DFT results

GaCoMn2N (space group P4/mmm)
functional: PET-OMat-S (machine-learned potential)
bulk modulus: 178 GPa

Rh3YC (space group Pm-3m), -1.5% axial strain in the [111] direction
functional: PBE
strain energy Es: 2.160 meV/atom
uniaxial stress σ (positive in tension): -3.155 GPa

Co3NiSi4 (space group R3)
functional: PBEsol
atomic volume: 10.7 Å3/atom

yttrium(III) chloride, nanosheet
functional: r2SCAN
mean nearest-neighbour distance: 2.647 Å
thickness excluding van der Waals radii: 2.970 Å
a-axis lattice constant: 6.901 Å
Y-site bond length averaged over the 6 nearest neighbours: 2.647 Å

β-Ge3N4 (space group P63/m), +0.8% uniaxial strain along [0001]
functional: PET-OMat-S+D3(BJ) (machine-learned potential)
atomic volume: 12.6 Å3/atom

Sn3Se2Te (space group P-3m1), ε_biax = +0.75% in the (0001) plane
functional: PBE
atomic volume: 29.5 Å3/atom

Hf3Si3As8 (space group Imm2)
functional: r2SCAN
ΔHf: -0.27 eV per atom

tetratantalum hafnium pentacarbide (space group R-3m)
functional: PBE
N(E) within ~0.2 eV of EF: 0.273 states/eV per atom

Ru2TaTi (space group Fm-3m), under 12 GPa
functional: revPBE
lowest ω_opt(Γ) (< 0 if imaginary): 178.3 cm^-1

Hf2S (space group P63/mmc), +1% biaxial strain in the (11-20) plane
functional: PBE
a-axis lattice constant: 3.406 Å
cell length c: 11.93 Å
D_calc: 10.89 g cm⁻³
mean nearest-neighbour distance: 2.646 Å
shortest bond length from Hf to its first coordination sphere: 2.646 Å
maximum first-shell bond length around hafnium: 2.654 Å
experiment: unstrained Hf2S (P63/mmc): density = 11 g/cm³ (x-ray); unstrained Hf2S (anti-2Ha-NbS2 type, P63/mmc): a = 3.37, c = 11.79 Å

silver cobaltite (space group R-3m)
functional: PBE+U
atomic volume: 10.8 Å3/atom

ordered Hf0.5Zr0.5Se2, nanosheet
functional: PBE
theoretical energy band gap: 0.53 eV

Zn17Y2 (space group R-3m), +1.2% axial strain in the [0001] direction
functional: PBEsol
atomic volume: 15.3 Å3/atom
experiment: unstrained Zn17Y2 (R-3m): volume = 16.07 Å³/atom (diffraction)

Co5Pt2Cu (space group P3m1)
functional: PET-OMat-S (machine-learned potential)
shear modulus (VRH average): 85.00 GPa
Young's modulus E in the Hill approximation: 221.5 GPa
C11: 337.9 GPa
C12: 140.5 GPa
C13: 105.2 GPa
C33: 315.4 GPa

Mg6SiSnGe (space group Imm2), ε_biax = +2.4% in the (010) plane
functional: PBE
a-axis lattice constant: 4.735 Å
unit cell dimension b: 6.454 Å
cell length c: 14.15 Å
D_calc: 2.806 g cm⁻³
mean nearest-neighbour distance: 2.815 Å
shortest bond length from Ge to its first coordination sphere: 2.817 Å

Li6O2ClBr (space group P4/mmm)
functional: GW (G0W0 from PBE)
theoretical energy band gap: 6.67 eV

rock-salt ZrC (space group Fm-3m)
functional: SCAN
theoretical energy band gap: 0.00 eV

MoSSe (space group P-3m1)
functional: rev-vdW-DF2
remark: without LO-TO splitting
highest phonon wavenumber at q = 0 (without LO–TO splitting): 383 cm^-1
experiment: MoSSe (P3m1): highest zone-centre phonon = 442 cm⁻¹ (film, 1 layer, 10 K, Raman)

NiCoHf3Si3 (space group Amm2)
functional: SevenNet-0 (machine-learned potential)
lowest ω_opt(Γ) (< 0 if imaginary): 51.02 cm^-1

GaAlSb2 (space group Cm)
functional: PBEsol
theoretical minimum direct energy gap: 0.237 eV

InCoBaF7 (space group C2/c)
functional: PBE+U
atomic volume: 14.8 Å3/atom

ordered Ta1.5Nb0.5O5 (space group Pmm2), +3% axial strain in the [001] direction
functional: r2SCAN
theoretical energy band gap: 2.33 eV

Al3P2As (space group Imm2)
functional: r2SCAN
ΔHf: -0.71 eV per atom

Al2LuLaO6 (space group I-42m)
functional: PBE+D3(BJ)
reciprocal of the direction-averaged inverse hole effective mass: 1.083 m0